Simulation summary

| Crystal | Space group | System | Theory | Remark | Result | measured |
|---|---|---|---|---|---|---|
| Zn₂AgSc₄Mg(112̄0) surface | R3̄m | slab thickness = 9.6 Å | r²SCAN+SOC | - | N(E) within ~0.2 eV of E_F 0.987 states/eV per atom | - |
| SnPtRuSc | I4̄m2 | - | GGA-PBEsol | - | N(E) within ~0.2 eV of E_F 0.266 states/eV per atom; Fermi velocity averaged over the Fermi surface 7.359 10⁵ m/s; VRH shear modulus G 84.37 GPa; Hill-averaged Young's modulus 219.1 GPa; elastic constant C11 267.6 GPa; elastic constant C12 134.7 GPa | - |
| Zn₂Au₄LaMg(101̄0) surface | R3̄m | slab thickness = 3.9 Å | r²SCAN+SOC | - | N(E) within ~0.2 eV of E_F 0.459 states/eV per atom | - |
| WTa₄(100) surface | I4/m | slab thickness = 7.3 Å | HSE06 hybrid DFT | - | N(E) within ~0.2 eV of E_F 0.676 states/eV per atom | - |
| Pd6Ge2Sb | P-62m | (10-10) surface, 12.3 Å film | HSE03 | - | N(E) within ~0.2 eV of E_F 0.183 states/eV per atom | - |
| Ni₄Pt(110) surface | I4/m | slab thickness = 4.0 Å | r2SCAN meta-GGA | - | N(E) within ~0.2 eV of E_F 1.234 states/eV per atom; electron spin polarization in an energy window around E_F -69.79 %; maximum site-projected spin moment 0.978 μ_B | - |
| SnCu₃(101̄0) surface | P6₃/mmc | slab thickness = 4.8 Å | r2SCAN meta-GGA | doubtful | N(E) within ~0.2 eV of E_F 0.359 states/eV per atom | - |
| ZnRhSr(100) surface | P4/nmm | slab thickness = 6.7 Å | r2SCAN meta-GGA | - | N(E) within ~0.2 eV of E_F 0.356 states/eV per atom | - |
| AuAg2In | I-4m2 | (100) surface, 4.2 Å film | HISS | doubtful | N(E) within ~0.2 eV of E_F 0.254 states/eV per atom | - |
| Ga₂IrO₆ | - | film, in (010) orientation,, ~10 Å thick, indexed on the ordered crystal's axes, outermost O replaced by Se | DFT-LDA | - | N(E) within ~0.2 eV of E_F 0.526 states/eV per atom; maximum site-projected spin moment 0.002 μ_B | - |
| RuPrGe | P4/nmm | - | GGA-PBEsol | - | N(E) within ~0.2 eV of E_F 2.474 states/eV per atom; electron spin polarization in an energy window around E_F 64.35 %; maximum site-projected spin moment 2.030 μ_B | ordered moment 2.39 μB (for Pr, by neutron diffraction) |
| TlSr | - | film, in (110) orientation,, ~8 Å thick, outermost Sr replaced by Li | GGA-PBEsol | - | N(E) within ~0.2 eV of E_F 0.741 states/eV per atom | - |
| Mo₃Nb₅(110) surface | P4/mmm | slab thickness = 9.1 Å | GGA-PBEsol | - | N(E) within ~0.2 eV of E_F 0.964 states/eV per atom | - |
| Pt₃V(100) surface | P2₁/m | slab thickness = 9.4 Å | r2SCAN meta-GGA | - | N(E) within ~0.2 eV of E_F 0.867 states/eV per atom | - |
| Cu₄Pd₄Pt(001) surface | I4/mmm | slab thickness = 5.6 Å | GGA-PBEsol | - | N(E) within ~0.2 eV of E_F 0.907 states/eV per atom | - |
| NiScC₂(100) surface | P4/nmm | slab thickness = 6.7 Å | r2SCAN meta-GGA | - | N(E) within ~0.2 eV of E_F 0.466 states/eV per atom | - |
| Al₈Ag(101) surface | I4/mmm | slab thickness = 10.9 Å | DFT-LDA | - | N(E) within ~0.2 eV of E_F 0.458 states/eV per atom | - |
| RuCs₄O₄ | - | film, in (010) orientation,, ~13 Å thick, indexed on the ordered crystal's axes, outermost O replaced by S | GGA-PBEsol | - | N(E) within ~0.2 eV of E_F 0.360 states/eV per atom | - |
| Ca4Mg3 | R-3 | (10-10) surface, 8.6 Å film | DFT-LDA | - | N(E) within ~0.2 eV of E_F 0.942 states/eV per atom | - |
| Ir3Ni | - | (100) film, about 8 Å thick, with Pt for the outermost Ir | DFT-LDA | - | N(E) within ~0.2 eV of E_F 1.334 states/eV per atom; maximum site-projected spin moment 0.002 μ_B | - |
| TaAsTe(100) surface | Immm | slab thickness = 5.4 Å | HSE06 hybrid DFT | - | N(E) within ~0.2 eV of E_F 0.378 states/eV per atom | - |
| In5N4P | R3m | - | DFT-LDA | - | N(E) within ~0.2 eV of E_F 0.059 states/eV per atom | - |
| Ti2Nb3N5 | C2/m | - | r²SCAN-L | - | N(E) within ~0.2 eV of E_F 0.444 states/eV per atom | - |
| L12 GaFe₃ | - | - | HSE06 hybrid DFT | - | N(E) within ~0.2 eV of E_F 0.444 states/eV per atom; electron spin polarization in an energy window around E_F -46.21 %; maximum site-projected spin moment 2.916 μ_B | GaFe3 (Fm-3m): ordered moment 2.5 μB (for Fe) |
| Ca₂N₂I(010) surface | C2/c | slab thickness = 4.1 Å | GGA-PBEsol | - | N(E) within ~0.2 eV of E_F 0.481 states/eV per atom | - |
| ZrYPSe | R3m | - | r2SCAN meta-GGA | - | N(E) within ~0.2 eV of E_F 0.281 states/eV per atom; Fermi velocity averaged over the Fermi surface 3.452 10⁵ m/s | - |
| ScZr5Rh6 | Cmmm | (010) surface, 6.9 Å film | r²SCAN+SOC | - | N(E) within ~0.2 eV of E_F 0.597 states/eV per atom | - |
| SnGe₂(001) surface | Cmcm | slab thickness 6.9 Å, H-passivated | GGA-PBEsol | - | N(E) within ~0.2 eV of E_F 0.044 states/eV per atom | - |
| PdNb | - | film, in (101) orientation,, parent-cubic {111} orientation, with a thickness of about 9 Å | HSEsol | - | N(E) within ~0.2 eV of E_F 0.644 states/eV per atom | - |
| Cu₈Ag(101̄1) surface | R3̄ | slab thickness = 15.1 Å | r2SCAN meta-GGA | - | N(E) within ~0.2 eV of E_F 0.286 states/eV per atom | - |
| Al₂PtIrMg₄(112̄0) surface | P6̄m2 | slab thickness = 8.6 Å | r2SCAN meta-GGA | - | N(E) within ~0.2 eV of E_F 0.543 states/eV per atom | - |
| MgIr2 | P63/mmc | (10-10) surface, 4.5 Å film | r2SCAN meta-GGA | - | N(E) within ~0.2 eV of E_F 0.668 states/eV per atom | - |